DFT results

HfTiC2 (P4/mmm) | DFT-PBEsol | bulk modulus: 255 GPa
HfTi2CN2 (I4/mmm) | DFT-PBEsol | phonon-limited resistivity at 300 K: 25 μΩ cm
ordered Sr0.5Ca0.5 (P4/mmm) | DFT (r2SCAN) | volume: 50 Å³ per atom
Re3FeTi4 (Im-3m) | DFT-PBEsol | density: 11.79 g/cm³ | mean distance to the nearest neighbour: 2.642 Å | lattice constant a: 6.101 Å | mean distance from Re to its 8 nearest neighbours: 2.642 Å | mean distance from Fe to its 8 nearest neighbours: 2.642 Å
CsCl-type ZnY, under biaxial strain of +1% in the (001) plane | DFT (r2SCAN) | resistivity times mean free path, ρλ (in the basal plane): 11.07 10⁻¹⁶ Ω m² | resistivity times mean free path, ρλ (along c): 11.29 10⁻¹⁶ Ω m² | energy relative to the unstrained cell: 1.420 meV/atom | mean in-plane stress, positive in tension: 1.061 GPa
cassiterite (SnO2), under biaxial strain of -3% in the (001) plane, other dimensions fixed | GW (G0W0 from PBE) | calculated band gap: 3.2 eV; vs measured: unstrained SnO2 (P42/mnm): band gap = 3.5 eV (approximate)
CaMg2P2 (P-3m1) | HSE06@PBE | calculated band gap: 2.1 eV
zinc-blende AlAs (F-43m) | PBE+D3 | calculated band gap: 1.5 eV; vs measured: band gap = 2.2 eV (0 K)
chalcopyrite LiGaTe2 (I-42d) | DFT-PBEsol | elastic constant C44: 18.40 GPa | Poisson's ratio (Hill average): 0.316 | longitudinal speed of sound in a polycrystal: 3.132 km/s | transverse speed of sound in a polycrystal: 1.626 km/s | elastic Debye temperature: 175.6 K
gamma-MoC, external pressure of 20 GPa | DFT-PBE | density of states within about 0.2 eV of the Fermi level: 0.202 states/eV per atom | mean Fermi velocity: 5.873 10⁵ m/s | Drude plasma energy (mean over directions): 4.390 eV | Drude plasma energy (in the basal plane): 4.548 eV | Drude plasma energy (along c): 4.056 eV | resistivity times mean free path, ρλ (mean over directions): 15.91 10⁻¹⁶ Ω m²
Zr2CN (R3m) | DFT (r2SCAN) | density of states within about 0.2 eV of the Fermi level: 0.359 states/eV per atom | mean Fermi velocity: 4.762 10⁵ m/s | Drude plasma energy (mean over directions): 3.948 eV | Drude plasma energy (in the basal plane): 3.834 eV | Drude plasma energy (along c): 4.166 eV | resistivity times mean free path, ρλ (mean over directions): 16.84 10⁻¹⁶ Ω m²
wurtzite ZnTe | rSCAN | calculated band gap: 1.9 eV; vs measured: ZnTe (P63mc): band gap = 2.3 eV (nanostructure, micro-photoluminescence of single nanowires at room temperature)